r2SCAN run on Sr2LuTaO6 (space group P21/c) finished: formation energy = -3.48 eV per atom
r²SCAN+rVV10 shifted to the HSE06 gap run on C2H6N2O (space group P2_12_12_1, no. 19) finished: refractive index at long wavelengths = 1.63, electronic permittivity = 2.66, refractive index at 589 nm = 1.65, birefringence at long wavelengths = 0.053, birefringence at 589 nm = 0.062, Abbe number = 42
r2SCAN run on Ti3FeCu2Al3 (space group P-62m, no. 189) finished: permittivity at 633 nm (ε1) = -3.1, permittivity at 633 nm (ε2) = 25
r2SCAN run on Sc3RuIn3Si2 (space group P-62m, no. 189) finished: wavelength (dip in reflectance) = 630 nm, reflectance (dip in reflectance) = 46 %
r2SCAN run on Gd3NbO4S3 (space group Pna21) finished: volume = 16.4 Å³ per atom; vs experimental value: volume = 16.25 Å³/atom (293 K, diffraction)
r²SCAN+U run on Mn7F16 (space group R-3, no. 148) finished: electron effective mass = 24.00 electron masses
r2SCAN run on ordered Ba0.5Sr0.5CrO4 (space group R-3, no. 148) finished: mean Bader charge (Ba) = 1.69 e, mean Bader charge (Sr) = 1.72 e, mean Bader charge (Cr) = 2.16 e, mean Bader charge (O) = -0.97 e
r²SCAN+U run on Rb2CuCoCl6 (space group C2/m, no. 12) finished: mean Bader charge (Rb) = 0.88 e, mean Bader charge (Cu) = 1.01 e, mean Bader charge (Co) = 1.27 e, mean Bader charge (Cl) = -0.67 e
r²SCAN+U+rVV10 run on MnSn2F6 (space group P-3m1, no. 164) finished: electron effective mass = 0.65 electron masses
r²SCAN+rVV10 run on C13H19NO6 (space group P2_1, no. 4) finished: mean Bader charge (C) = 0.53 e, mean Bader charge (H) = 0.08 e, mean Bader charge (O) = -1.20 e, mean Bader charge (N) = -1.26 e
r2SCAN run on HfFe2Pd9 (space group P4/mmm, no. 123) finished: mean Bader basin volume (Hf) = 12.2 Å³, mean Bader basin volume (Fe) = 11.0 Å³, mean Bader basin volume (Pd) = 16.1 Å³
r2SCAN run on Cu5Zn4 (space group I4/mmm, no. 139) finished: bulk modulus = 133 GPa
r2SCAN run on La2ScRh3Sb4 (space group P-4m2, no. 115) finished: volume = 23.0 Å³ per atom
r2SCAN run on YRhIrGa2 (space group I-4m2, no. 119) finished: colour CIELAB (L*) = 78, colour CIELAB (a*) = -4, colour CIELAB (b*) = 6, colour CIELAB (C*) = 7
r²SCAN+rVV10 run on SrLa2Se4 (space group Pnma, no. 62) finished: formation energy = -2.33 eV per atom
r2SCAN run on AgScSeS (space group R3m, no. 160) finished: volume = 22.4 Å³ per atom